| compound | symmetry | case | lab value | theory | remark | volume per atom [Å³/atom] |
|---|---|---|---|---|---|---|
| Ni7GaAs2 | I4/mmm | - | - | SCAN | - | 12 |
| SiO2 | P6222 | - | volume = 13.23 Å³/atom (diffraction) | PET-OMat-S+D3(BJ) (machine-learned potential) | - | 14 |
| HHgOF | Pmn21, No. 31 | - | HHgOF (P212121): volume = 12.59 Å³/atom (diffraction) | r2SCAN | - | 13 |
| hcp metallic lithium | - | - | volume = 21.34 Å³/atom (78 K, diffraction) | r2SCAN | - | 21 |
| LiAgScAlSe4 | Ama2, No. 40 | - | - | HSE06 | - | 26 |
| Al4ZrGeS10 | Amm2, No. 38 | +1% (100) biaxial strain | - | r2SCAN | - | 21 |
| Sb2InSn | P4/mmm, No. 123 | -3% (001) biaxial strain | - | HISS | - | 27 |
| VTe2 (vanadium ditelluride) | P-3m1, No. 164 | - | VTe2 (C2/m): volume = 24.47 Å³/atom (diffraction) | LDA | doubtful | 23 |
| KNiSbBr2Cl4 | C2, No. 5 | - | - | HSE06 | - | 31 |
| Sc2ZrTiCo4 | P4/mmm, No. 123 | +1.2% (100) biaxial strain | - | r2SCAN | doubtful | 15 |
| WPd3Cu2 | P4/mmm, No. 123 | +1% (001) biaxial strain | - | PBEsol | - | 14 |
| CoCu4Al7 | Cmm2, No. 35 | - | - | PBEsol | - | 14 |
| Ba2MnB2O6 | C2/m, No. 12 | AFM, alternating (001) planes | - | MS1 | - | 13 |
| ZrNb2VN4 | P2/m, No. 10 | FM | - | r2SCAN | - | 11 |
| CH4N2Se | P4/nmm, No. 129 | at 2 GPa | - | r2SCAN+D3(BJ) | - | 11 |
| USAs | P4/nmm, No. 129 | - | volume = 20.41 Å³/atom (diffraction) | r2SCAN | - | 21 |
| C6F4Br2 | P21/c, No. 14 | - | - | r2SCAN+D3(BJ)-ATM | - | 16 |
| WRu6Al5 | Cmmm | - | - | HSE06 | - | 13 |
| TaRu7 | Fm-3m, No. 225 | - | - | PBEsol | - | 14 |
| FeCo7 | P-6m2 | - | - | PBEsol | - | 10 |
| Zr2I4BrCl | Pm, No. 6 | at 1.5 GPa | - | rev-vdW-DF2 | - | 32 |
| NaBrI6 | R-3m | - | - | PBEsol | - | 45 |
| Xe (xenon) | Im-3m, No. 229 | at 2 GPa | - | optB86b-vdW | - | 46 |
| Sr4TaNbO9 | P3c1, No. 158 | - | - | r2SCAN | - | 15 |